C15 MgZn2 (space group Fd-3m, #227)
functional: SevenNet-0 (machine-learned potential)
volume per atom: 16.9 Å³/atom
experiment: MgZn2 (P63/mmc): volume 16.23 Å³/atom (diffraction)

LaPb3 (space group Pm-3m, #221)
functional: PBEsol
volume per atom: 29.1 Å³/atom
experiment: volume 30.16 Å³/atom (diffraction)

MnFe2CoGe2 (space group P3m1, #156)
functional: SevenNet-l3i5 (machine-learned potential)
volume per atom: 11.9 Å³/atom

GaBNP (space group Pmn21)
functional: PBEsol
volume per atom: 11.6 Å³/atom